Computed values

| Compound | Space group | System | Theory | Computed widest DOS gap near the Fermi level EF [eV] | Computed energy of the lowest unoccupied state relative to the highest occupied state [eV] | experiment |
|---|---|---|---|---|---|---|
| tausonite (strontium titanate) | - | - | AM05 | 1.815 | 1.815 | band gap = 3.25 eV (perovskite, ellipsometry) |
| Na₂CaZn₂O₄ | C2/m | Au-on-Zn substitution, 1 out of 6 | SOGGA11 | 2.550 | 0.146 | - |